First-principles data

CoFe, (110)-cut slab, thickness of about 10 Å, with substitution of the outermost Fe by Pd | PBEsol | density of states within about 0.2 eV of the Fermi level: 0.887 states/eV per atom | spin polarisation near the Fermi level: -59.27 % | largest spin moment on one atom: 2.672 μB
NbMoB₄ (Immm) | PET-OMAD-S (machine-learned potential) | formation energy: -0.6 eV per atom
η2-AlCu (C2/m) | r2SCAN+D3(BJ) | density of states within about 0.4 eV of the Fermi level: 0.201 states/eV per atom
cubic LaFeO₃ | PBE | density of states within about 0.4 eV of the Fermi level: 0.498 states/eV per atom | spin polarisation near the Fermi level: -59.07 % | largest spin moment on one atom: 2.701 μB [measured: LaFeO3 (orthorhombic perovskite, Pnma): ordered moment = 4.6 μB (for Fe)]
2H graphite (C), neutral vacancy (site 2 of 2), relative to the pure elements, supercell of 36 atoms | SCC-DFTB+LJ (tight binding) (remark: doubtful: it includes the strain energy of another functional's geometry) | formation energy: 8.1 eV
CaHfPt₂ (Amm2) | LDA | formation energy: -0.9 eV per atom
wurtzite InAs(10-10) surface (P6₃mc), thickness t = 3.8 Å | MACE-MPA-0 (machine-learned potential) | surface energy: 0.4 J/m² [measured: InAs (F-43m): surface energy = 0.43 J/m² (single crystal, (110) face, indentation)]
ordered W₀.₅Mo₀.₅S₂ (P-6m2), neutral missing S atom (next to 3 Mo), relative to the pure elements, supercell of 24 atoms | PET-OMAD-S+D3(BJ) (machine-learned potential) | formation energy: 3.5 eV
GeSb2S2Te2 (R3m), sheet, 1 layer | optB88-vdW | mean electron effective mass: 0.15 electron masses
SnGeSi (P3m1) | r²SCAN | lattice constant a: 4.179 Å | lattice constant c: 20.42 Å
ordered W₀.₅Mo₀.₅Si₂(010) surface (Cmmm), thickness t = 11.7 Å | r²SCAN | mean distance to the nearest neighbour: 2.541 Å | distance between the film's outermost nuclei: 10.20 Å | shortest distance between two atoms: 2.492 Å
WTiS₂Te₂ (P-6m2), neutral antisite S on the W sublattice, cell size N_atoms = 24 | PBE | density of states within about 0.4 eV of the Fermi level: 0.533 states/eV per atom | spin polarisation near the Fermi level: 16.56 % | net spin moment of the cell: 1.402 μB | largest spin moment on one atom: 0.472 μB
PtSn4 (Ccce), (001) surface, 6.4 Å film | r2SCAN+SOC (remark: doubtful: it includes the strain energy of another functional's geometry) | surface energy: 0.6 J/m²
ordered NiGe₀.₅Si₀.₅(100) surface (P2₁), thickness t = 4.6 Å | PBEsol | mean distance to the nearest neighbour: 2.329 Å | distance between the film's outermost nuclei: 3.196 Å | shortest distance between two atoms: 2.271 Å
AgCuIn₄ (I422), neutral antisite Ag on the Cu sublattice, relative to the pure elements, supercell of 24 atoms | PET-OMAD-S (machine-learned potential) | formation energy: -0.2 eV
ordered W₀.₅Mo₀.₅SSe (Pm) | optB86b-vdW | hole mass (harmonic mean over directions): 0.846 m_e